Formula; Symmetry; Case; Functional; Remark; Result; experiment
monoclinic SrAg₂GaSn; C2; -; r²SCAN+D3(BJ)-ATM; -; DOS near EF (about ±0.4 eV) 0.389 states/eV per atom; -
orthorhombic zinc silicate; Cmc2₁; -; GGA-PBEsol; -; volume 9.0 Å3/atom; Zn2SiO4 (R-3): volume 12.42 Å³/atom (diffraction)
trigonal Li₂BaCaBi₂; P3̄m1; -; r²SCAN; doubtful: it includes the strain energy of another functional's geometry; enthalpy of formation -0.99 eV atom⁻¹; -
tetragonal MgCu₂VTe₄; I4̄2m; constrained to the MgCu₂SnTe₄ lattice; GGA-PBEsol; -; "DOS near EF (about ±0.2 eV) 0.475 states/eV per atom; degree of spin polarisation around EF 95.97 %; largest single-site spin moment (m_max) 1.384 μ_B"; -
zinc blende cadmium telluride; -; -; PET-OMAD-S+D3(BJ) (machine-learned potential); -; "isotropic average of the lattice thermal conductivity tensor at 300 K 5.886 W/m-K; average κL at 300 K (isotopically pure) 6.029 W/m-K"; thermal conductivity 0.06 W/(cm K) (zincblende)
orthorhombic ruthenium diboride; -; -; PET-OMat-S (machine-learned potential); -; volume 9.0 Å3/atom; volume 8.97 Å³/atom (diffraction)
trirutile-type MgBi₂O₆; -; (001)-plane biaxial strain: +1%; r²SCAN+SOC; -; volume 12.9 Å3/atom; -
triclinic BaAl₂SiSe₆; P1; -; LDA; -; volume 24.9 Å3/atom; -
Co2Si2Ge; P-3m1; on the lattice of Co2Ga2Ge; GGA-PBEsol; -; bulk resistivity × MFP, c direction 27.51 10⁻¹⁶ Ω m²; -
rhombohedral SnGe₆C; R3m; -; GGA-PBEsol; -; lowest optical-branch frequency at the BZ center (negative for an imaginary mode) 48.25 cm-1; -
trigonal TiSi₄C₅; P3m1; -; r²SCAN; -; enthalpy of formation -0.29 eV atom⁻¹; -
tetragonal dinickel boride; I4/mcm; (001)-plane biaxial strain: -2%; r²SCAN; -; "DOS near EF (about ±0.2 eV) 0.530 states/eV per atom; E_strain 11.22 meV/atom; ⟨σ∥⟩ (tension positive) -10.97 GPa"; -